How well do first-principles methods describe alpha-Hg3S2Cl2?

Volume. Calculations give 27.1 Å³/atom with HSE06, 25.64 Å³/atom with PBEsol, 25 Å³/atom with PBE+D3(BJ), 26.48 Å³/atom with AM05, 27.83 Å³/atom with PBE, 26.48 Å³/atom with r2SCAN, 27.7 Å³/atom with MACE-MPA-0 (machine-learned potential) and 25.58 Å³/atom with PET-OMAD-S (machine-learned potential). Experiment gives 25.52 Å³/atom (diffraction) and 25.60 Å³/atom (diffraction).

Band gap. Calculations give 3.14 eV with HSE06, 3.00 eV with HSE06@PBE, 2.44 eV with r2SCAN, 3.07 eV with MVS, 1.97 eV with PBE+D3(BJ), 1.95 eV with PBEsol+D3(BJ), 2.05 eV with AM05, 1.95 eV with PBE, 2.00 eV with PBEsol, 2.27 eV with SCAN, 3.61 eV with HISS+SOC and 1.85 eV with LDA. Measurements give 2.56 eV (indirect).

Lattice constant a. Calculations give 9.051 Å with r2SCAN, 9.123 Å with HSE06 and 9.202 Å with PBE. Experiment gives 8.949 Å (α, cubic) and 8.94 Å (cubic).

Density. Calculations give 6.446 g/cm³ with HSE06, 6.6 g/cm³ with r2SCAN and 6.28 g/cm³ with PBE. Measurements give 6.89 g/cm³ (corderoite (α), cubic) and 6.827 g/cm³ (corderoite, from X-ray cell).